Simulation summary

| compound | space group | method | calculated direct band gap [eV] | lab value |
|---|---|---|---|---|
| NbO4Y | P2/c | PBE0@PBE | 6.490 | NbO4Y (C2/c): optical gap = 4.4 eV (at an unstated temperature, from Tauc plots of transmittance, on a single crystal) |